DFT results

Calculations on Mn₈Ge (I4/mmm) with r2SCAN (remark: the magnetic order is undecided) yield a maximum magnetic moment on an individual atom of 3.70 μ_B, a saturation magnetisation μ_0M_s of 0.00 T and an absolute spin polarisation at the Fermi level of 0.00 %.
With r2SCAN, we obtain for Mn₂PtAl (I4/mmm) a maximum magnetic moment on an individual atom of 3.80 μ_B, a saturation magnetisation μ_0M_s of 0.00 T, an absolute spin polarisation at the Fermi level of 0.00 % and a lowest energy among non-FM spin configurations, referenced to FM of -62 meV per magnetic atom.
With r2SCAN+U, we obtain for Cu₅MnO₄ (P1̄) a maximum magnetic moment on an individual atom of 3.39 μ_B, a saturation magnetisation μ_0M_s of 0.00 T and a lowest energy among non-FM spin configurations, referenced to FM of -27 meV per magnetic atom.
Calculations on CuMgFeO₃ (P3m1) with r2SCAN+U yield a maximum magnetic moment on an individual atom of 4.02 μ_B, a saturation magnetisation μ_0M_s of 0.00 T and a lowest energy among non-FM spin configurations, referenced to FM of -8 meV per magnetic atom.
With r2SCAN, we obtain for Pt₃Cr₃Te₄ (Cmmm) a maximum magnetic moment on an individual atom of 3.84 μ_B, a saturation magnetisation μ_0M_s of 0.26 T, an absolute spin polarisation at the Fermi level of 1 % and a lowest energy among non-FM spin configurations, referenced to FM of -234 meV per magnetic atom.
With r2SCAN+rVV10, we obtain for SnIr₂O₆ (Pnnm) a maximum magnetic moment on an individual atom of 0.29 μ_B, a saturation magnetisation μ_0M_s of 0.00 T, an absolute spin polarisation at the Fermi level of 0.00 % and a lowest energy among non-FM spin configurations, referenced to FM of -5 meV per magnetic atom.
With r2SCAN, we obtain for Ba₂Mn₃CuGe₄ (P4/nmm) a maximum magnetic moment on an individual atom of 3.93 μ_B, a saturation magnetisation μ_0M_s of 0.00 T, an absolute spin polarisation at the Fermi level of 0.00 % and a lowest energy among non-FM spin configurations, referenced to FM of -103 meV per magnetic atom.
With r2SCAN+U, we obtain for YMo₃O₆ (Ia3̄) a maximum magnetic moment on an individual atom of 1.73 μ_B, a saturation magnetisation μ_0M_s of 0.00 T and a lowest energy among non-FM spin configurations, referenced to FM of -19 meV per magnetic atom.
With r2SCAN+rVV10, we obtain for SrCuAsF₇ (P1̄) (remark: the magnetic order is undecided) a maximum magnetic moment on an individual atom of 0.79 μ_B, a saturation magnetisation μ_0M_s of 0.08 T and a lowest energy among non-FM spin configurations, referenced to FM of 0.0 meV per magnetic atom.
Calculations on V₂Mn₂C₃ (R3̄m) with r2SCAN yield a maximum magnetic moment on an individual atom of 2.16 μ_B, a saturation magnetisation μ_0M_s of 0.00 T, an absolute spin polarisation at the Fermi level of 0.00 % and a lowest energy among non-FM spin configurations, referenced to FM of -30 meV per magnetic atom.
With r2SCAN, we obtain for Li₅Fe₄CoAs₅ (P4/n) a maximum magnetic moment on an individual atom of 2.82 μ_B and a saturation magnetisation μ_0M_s of 0.00 T.
With r2SCAN, we obtain for Ta₂Mn₃Ge (P6₃/mmc) a maximum magnetic moment on an individual atom of 2.18 μ_B, a saturation magnetisation μ_0M_s of 0.00 T, an absolute spin polarisation at the Fermi level of 0.00 % and a lowest energy among non-FM spin configurations, referenced to FM of -38 meV per magnetic atom.
With r2SCAN, we obtain for WCo₃B₂ (R3̄m) a maximum magnetic moment on an individual atom of 0.65 μ_B, a saturation magnetisation μ_0M_s of 0.00 T, an absolute spin polarisation at the Fermi level of 0.00 % and a lowest energy among non-FM spin configurations, referenced to FM of -10 meV per magnetic atom.
With r2SCAN, we obtain for Ti₃RuGa₂Ge₃ (P4̄2₁m) (remark: the magnetic order is undecided) a maximum magnetic moment on an individual atom of 0.38 μ_B, a saturation magnetisation μ_0M_s of 0.05 T, an absolute spin polarisation at the Fermi level of 15 % and a lowest energy among non-FM spin configurations, referenced to FM of 1 meV per magnetic atom.
With r2SCAN, we obtain for CaMgFeTe₃ (P2₁/m) a maximum magnetic moment on an individual atom of 3.26 μ_B, a saturation magnetisation μ_0M_s of 0.00 T and a lowest energy among non-FM spin configurations, referenced to FM of -203 meV per magnetic atom.
With r2SCAN, we obtain for V₃Co₂Ru₆Zn (P3̄m1) (remark: the magnetic order is undecided) a maximum magnetic moment on an individual atom of 2.33 μ_B, a saturation magnetisation μ_0M_s of 0.00 T, an absolute spin polarisation at the Fermi level of 0.00 % and a lowest energy among non-FM spin configurations, referenced to FM of -2 meV per magnetic atom.
With r2SCAN, we obtain for Co₃Ni₃Cu (P6/mmm) a maximum magnetic moment on an individual atom of 2.11 μ_B, a saturation magnetisation μ_0M_s of 1.13 T, an absolute spin polarisation at the Fermi level of 70 % and a lowest energy among non-FM spin configurations, referenced to FM of 29 meV per magnetic atom.
Calculations on Ta₈Fe₁₆Zn₃Ge₅ (P4/mmm) with r2SCAN yield a maximum magnetic moment on an individual atom of 1.91 μ_B, a saturation magnetisation μ_0M_s of 0.00 T and an absolute spin polarisation at the Fermi level of 0.00 %.
Calculations on WO(BO₃) (Cmm2) with r2SCAN+U yield a maximum magnetic moment on an individual atom of 0.37 μ_B, a saturation magnetisation μ_0M_s of 0.00 T and a lowest energy among non-FM spin configurations, referenced to FM of -25 meV per magnetic atom.
Calculations on CaHfO (Pmmn) with r2SCAN (remark: the magnetic order is undecided) yield a maximum magnetic moment on an individual atom of 0.10 μ_B, a saturation magnetisation μ_0M_s of 0.01 T and an absolute spin polarisation at the Fermi level of 8 %.
Calculations on Ni₂MnSe₃ (Pmmn) with r2SCAN+rVV10 yield a maximum magnetic moment on an individual atom of 3.62 μ_B, a saturation magnetisation μ_0M_s of 0.00 T, an absolute spin polarisation at the Fermi level of 0.00 % and a lowest energy among non-FM spin configurations, referenced to FM of -14 meV per magnetic atom.
With r2SCAN, we obtain for CoS2 (P63/mmc) a maximum magnetic moment on an individual atom of 1.09 μ_B, a saturation magnetisation μ_0M_s of 0.25 T, an absolute spin polarisation at the Fermi level of 100 % and a lowest energy among non-FM spin configurations, referenced to FM of 90 meV per magnetic atom. Measurements on CoS2 (cubic pyrite, Pa-3) find a saturation moment per atom of 0.3 μB. Measurements on CoS2 (pyrite type, Pa-3) find an ordered moment of 0.9 μB (for Co, neutron diffraction and NMR).
Calculations on BaWC₂ (P1) with r2SCAN+rVV10 (remark: the magnetic order is undecided) yield a maximum magnetic moment on an individual atom of 0.08 μ_B, a saturation magnetisation μ_0M_s of 0.01 T and an absolute spin polarisation at the Fermi level of 3 %.
Calculations on Fe₆Zn (P4/nmm) with r2SCAN yield a maximum magnetic moment on an individual atom of 2.82 μ_B, a saturation magnetisation μ_0M_s of 0.00 T, an absolute spin polarisation at the Fermi level of 0.00 % and a lowest energy among non-FM spin configurations, referenced to FM of -13 meV per magnetic atom.